crystal, symmetry, system, method, remark, result, lab value
spinel CoNi₂S₄, "Fd-3m, no. 227", under 8 GPa pressure, GGA-PBEsol, -, V/N 13.4 A^3/atom, -
TiSiO₄, "P2, no. 3", +1.2% (001) biaxial strain, MACE-MPA-0 (machine-learned potential), -, V/N 16.5 A^3/atom, -
ilmenite-type LiNbO3, R-3, -, GW (G0W0 from PBEsol), -, calculated band gap Eg 5.78 eV, LiNbO3 (R3c): optical gap 3.91 eV (UV absorption edge at an absorption coefficient of 20 cm-1)
Au5PdSn2, Pmm2, -, AM05, -, DOS near EF (about ±0.2 eV) 0.305 states/eV per atom, -
Bi₂InSbTe₆, -, ultrathin sheet, r²SCAN, doubtful, hole effective mass (harmonic mean over directions) 0.356 mₑ, -
InAlO₃, "P6₃/mmc, no. 194", under 3 GPa pressure, PBE+D3, -, hole effective mass (harmonic mean over directions) 1.432 mₑ, -
cubic SrTiO3, Pm-3m, "+1.6% uniaxial strain along [111], other dimensions held", PBE+U, -, frequency of the lowest Γ-point optical mode (negative values denote imaginary frequencies) 83.81 cm-1, -
Fe₂IrPd, "P4/mmm, no. 123", -1.6% (001) biaxial strain, RPBE, -, net spin moment 0.00 μB/atom, -